Calculated properties

Within BEEF-vdW, C15H10O2 (P-1) (at 2 GPa) is found to have an atomic volume of 9 Å3/atom. Measurements on C15H10O2 (P-1) at ambient pressure find a volume of 9.78 Å³/atom (296 K, diffraction).

Within LAK, HfSi4C3Ge2 (Imm2) (remark: doubtful: it includes the strain energy of another functional's geometry) is found to have an enthalpy of formation of 0.2 eV atom⁻¹.

Within DFT-LDA, InGaS3 (Cmc21) (+0.5% uniaxial strain along [001]) is found to have a calculated band gap Eg of 1.6 eV. As measured, unstrained InGaS3 (P61) has a band gap of 2.73 eV (imaging spectroscopic ellipsometry).

CH4N2Te (P21212) (at 0.5 GPa) was studied in DFT-LDA, where its atomic volume equals 12 Å3/atom.

Within hybrid DFT (HSE06), Cu2InAlSSe3 (P1) is found to have a lattice parameter a of 5.658 Å, a lattice parameter b of 5.652 Å, a c-axis length of 6.872 Å, a density of 4.973 g/cc and a mean nearest-neighbour distance of 2.362 Å.

Within hybrid DFT (HSE06), α-tantalum hemicarbide (P-3m1) (+3% (11-20) biaxial strain) is found to have a calculated band gap Eg of 0.0 eV. Measurements on unstrained Ta2C (P-3m1) find a band gap of 0 eV (a metal, no gap).

Within vdW-DF-C09, Zn2Pb4I11Br (Pm) (remark: doubtful: it includes the strain energy of another functional's geometry) is found to have an enthalpy of formation of -1.0 eV atom⁻¹.

hcp indium was studied in DFT (r2SCAN), where its softest optical mode frequency at q = 0 (negative if unstable) equals 33.32 1/cm.